compound, symmetry, theory, "finite-temperature volume V at 300 K (MLIP, vibrations included) [Å3/atom]", lab value
tetragonal MgCu4P2, "P42/mnm, no. 136", "a learned potential, at 300 K with vibrations, on a structure that the potential relaxed and DFT didn't", 13.90, -
monoclinic Li3Cu2SbO6, "C2/c, no. 15", "a learned potential, at 300 K with vibrations, on a structure that the potential relaxed and DFT didn't", 9.61, -
cubic BaPd12B4, "Im-3, no. 204", "a learned potential, at 300 K with vibrations, on a structure that the potential relaxed and DFT didn't", 14.56, -
rhombohedral Na3TmHg2Pb2, "R3m, no. 160", "a learned potential, at 300 K with vibrations, on a structure that the potential relaxed and DFT didn't", 25.65, -
orthorhombic NdBO3, "Pnma, no. 62", "a learned potential, at 300 K with vibrations, on a structure that the potential relaxed and DFT didn't", 11.61, volume = 11.73 Å³/atom (diffraction)
hexagonal TaN, "P-62m, no. 189", "a learned potential, at 300 K with vibrations, on a structure that the potential relaxed and DFT didn't", 11.36, volume = 11.34 Å³/atom (diffraction)
rhombohedral CaCo6Ni6B6, "R-3m, no. 166", "a learned potential, at 300 K with vibrations, on a structure that the potential relaxed and DFT didn't", 10.00, -
orthorhombic LuNiCd7, "Cmcm, no. 63", "a learned potential, at 300 K with vibrations, on a structure that the potential relaxed and DFT didn't", 20.30, -
tetragonal Al3Ge5Si2As2, "P-4m2, no. 115", "a learned potential, at 300 K with vibrations, on a structure that the potential relaxed and DFT didn't", 22.37, -
hexagonal La3TiBi2Sb3, "P63/mcm, no. 193", "a learned potential, at 300 K with vibrations, on a structure that the potential relaxed and DFT didn't", 28.27, -
tetragonal LaNiAsN, "P4/nmm, no. 129", "a learned potential, at 300 K with vibrations, on a structure that the potential relaxed and DFT didn't", 15.89, -
tetragonal Ho2AlGe2, "P4/mbm, no. 127", "a learned potential, at 300 K with vibrations, on a structure that the potential relaxed and DFT didn't", 20.67, -
tetragonal NaHoIn6, "P4/mmm, no. 123", "a learned potential, at 300 K with vibrations, on a structure that the potential relaxed and DFT didn't", 24.54, -
rhombohedral Cs4MnZr2Cl12, "R-3m, no. 166", "a learned potential, at 300 K with vibrations, on a structure that the potential relaxed and DFT didn't", 30.15, -
cubic La4As3, "I-43d, no. 220", "a learned potential, at 300 K with vibrations, on a structure that the potential relaxed and DFT didn't", 27.57, -
Ba3TbHg3Tl, P4mm, "a learned potential, at 300 K with vibrations, on a structure that the potential relaxed and DFT didn't", 32.44, -